| compound | space group | system | functional | remark | result | measured |
|---|---|---|---|---|---|---|
| RbKLa2Se4 | C2/m | - | PET-OMat-S+D3(BJ) (machine-learned potential) | - | wavenumber of the lowest-lying optical phonon at the Brillouin zone centre (negative if imaginary) 65.85 1/cm | - |
| IrNiGeSi | Pm | - | PBE | - | enthalpy of formation -0.4 eV atom⁻¹ | - |
| modified-fluorite ruthenium oxide | - | - | vdW-DF-C09 | - | mean atomic volume 9 Å^3/atom | RuO2 (P42/mnm): volume = 10.46 Å³/atom (diffraction) |
| CsRbPtI6 | F-43m | - | revTPSS | - | average electron effective mass 0.40 m_e | - |
| Li2BiSbO6 | R3 | +0.8% biaxial strain parallel to (0001) | PBEsol | - | average electron effective mass 0.44 m_e | - |
| Ag2Se (silver(I) selenide) | Fm-3m | (001) plane strained biaxially by +2.4%, remaining dimensions unchanged | r2SCAN | - | E(ε) − E(0) 9.453 meV atom⁻¹; average of the two in-plane principal stresses (tension taken as positive) 2.743 GPa | - |
| Rb2In2V2O7 | P-31m | - | r2SCAN | - | theoretical Eg sampled on the k-grid (possibly larger than the full-zone gap, set to 0 when less than 0.1 eV) 0.40 eV | - |
| SnSi3O8 | C2 | -3.6% biaxial strain in the (001) plane, other dimensions held | mBJ | - | theoretical min. direct gap 5.592 eV | - |
| WN (tungsten mononitride) | P63/mmc | - | PBEsol | - | mean atomic volume 10 Å^3/atom | WN (P-6m2): volume = 10.23 Å³/atom (diffraction) |
| LuGa2AlO6 | R3 | - | MACE-MPA-0 (machine-learned potential) | - | bulk elastic modulus 184 GPa | - |
| cubic strontium fluoride | Fm-3m | - | PBE | - | εs 8 | static permittivity = 6.45 (single crystal, 300 K, at 8.5 GHz) |
| Al8C3Si3 | Cm | - | MACE-MPA-0 (machine-learned potential) | without LO-TO splitting | highest-frequency Γ mode without LO–TO splitting 678 1/cm | - |